rev-vdW-DF2 run on monoclinic ordered CdSe0.875Te0.125 in Pm finished: computed widest DOS gap near the Fermi level E_F = 0.388 eV, computed electronic gap between occupied and empty levels = 0.388 eV
DFT-HSE06 run on In3Ga2N5 in R3m finished: computed widest DOS gap near the Fermi level E_F = 1.082 eV, computed electronic gap between occupied and empty levels = 1.082 eV
r2SCAN0 run on orthorhombic antiperovskite Sr3SiO, P_O center, 25% P doping (remark: doubtful) finished: computed widest DOS gap near the Fermi level E_F = 1.437 eV, total magnetic moment per cell = 0.500 μ_B, largest local spin magnetic moment μ_spin = 0.042 μ_B; vs lab value: Sr3SiO (Pnma): optical gap 0.84 eV (from a Tauc plot for a direct gap, at room temperature, by diffuse reflectance, on a pressed powder)
DD-RSH-CAM run on trigonal GaRbPH in P3m1, Cs_Rb center, 1 in every 9 substituted finished: computed widest DOS gap near the Fermi level E_F = 2.910 eV, computed electronic gap between occupied and empty levels = 2.910 eV